YHBrI (#164), 2D sheet, 2 layers; r2SCAN+rVV10; directional harmonic mean hole mass ⟨1/m_h*⟩⁻¹ 1.039 m_e
CrAg2O2 (#164), (10-10) slab, 7.6 Å film; HSE12s; maximum atom-resolved spin moment 2.641 Bohr magnetons
HgMgS2 (#8), (010) slab, 6.2 Å film; sX-LDA; calculated minimum direct band gap 2.500 eV
Zn3AuMg2 (#69), neutral Au-on-Mg antisite (next to 2 Au, 2 Mg and 10 Zn), 36-atom cell; PBEsol; DOS near E_F (about ±0.4 eV) 0.282 states/eV per atom
PH4I (#129); MACE-MPA-0+D3(BJ) (machine-learned potential); formation energy -0.26 eV/atom [lab value: formation enthalpy = -70 kJ/mol (298 K, relative to white phosphorus)]
delafossite AlAgO2 (#166), Y on the Ag site, 14.3% Y; HSE06; calculated widest DOS gap near the Fermi level E_F 2.248 eV; calculated gap between the highest occupied and lowest unoccupied levels 0.479 eV [lab value: undoped AlAgO2 (R-3m): optical gap = 3.6 eV (powder, diffuse reflectance)]
Pt2WGe3 (#26); PBEsol; formation energy -0.32 eV/atom
ZnW8N9 (R3m), close pair; r2SCAN; pair interaction energy E_int (negative values indicate attraction) 0.482 eV
Ti3ZrSe8 (#166), 2D sheet, 1 layer; LDA (remark: doubtful); work function 5.57 eV
gray As (R-3m); r2SCAN+D3(BJ); volume per atom 21.6 A^3/atom [lab value: volume = 21.30 Å³/atom (4 K, diffraction)]
GaZr4Si (#124), (101) slab, 8.3 Å film; HSE06; DOS near E_F (about ±0.2 eV) 0.675 states/eV per atom
CdSeO4 (Pmn21), (100) surface, 9.9 Å film; r2SCAN; γ_surf 0.45 J m-2
ZnNiPdSr (#160); MACE-MPA-0 (machine-learned potential); C44 13.96 GPa; ν_VRH 0.297; polycrystalline P-wave velocity 3.729 km/s; polycrystalline shear wave velocity 2.004 km/s; θ_D^el 239.8 K
InP, (100)-cut slab, about 14 Å thick, with As for the outermost P; HISS; E_vac − E_CBM 3.71 eV
CrZnLa2O6 (#148), neutral La vacancy, 40-atom cell, from the pure elements; r2SCAN+rVV10; formation enthalpy 9.90 eV
Ir, (0001)-cut slab, about 13 Å thick, with Pt for the outermost Ir; HISS+SOC; DOS near E_F (about ±0.2 eV) 0.891 states/eV per atom